{"formula": "HgMgSe2", "sg": "P-6m2", "xc": "PBE+D3(BJ)", "atomic volume [A^3/atom]": 29.3}
{"formula": "MgAl2SnO6", "sg": "P-3m1", "case": "-2% biaxial strain in the (0001) plane", "xc": "MACE-MPA-0+D3(BJ) (machine-learned potential)", "atomic volume [A^3/atom]": 10.9}
{"formula": "Sb4SrZn4Zr", "sg": "P2/m", "case": "-1.5% biaxial strain in the (001) plane", "xc": "PBEsol", "atomic volume [A^3/atom]": 24.0}
{"formula": "S2W", "sg": "P6_3/mmc", "case": "+4.5% uniaxial strain along [1-100]", "xc": "PET-OMat-S+D3(BJ) (machine-learned potential)", "atomic volume [A^3/atom]": 18.1, "experiment": "unstrained S2W (P63/mmc): volume 17.68 Å³/atom (diffraction)"}
{"formula": "Y2VP2O2", "sg": "P-6m2", "case": "at 2.5 GPa", "xc": "MACE-MPA-0 (machine-learned potential)", "atomic volume [A^3/atom]": 17.6}
{"formula": "GeSnO2", "sg": "Imma", "xc": "PET-OMat-S (machine-learned potential)", "atomic volume [A^3/atom]": 16.9}
{"formula": "Ca3O7V2", "sg": "Cmc2_1", "xc": "PBE+U", "atomic volume [A^3/atom]": 12.1}
{"formula": "P4TlY3Zn", "sg": "P-43m", "xc": "SevenNet-0 (machine-learned potential)", "atomic volume [A^3/atom]": 30.2}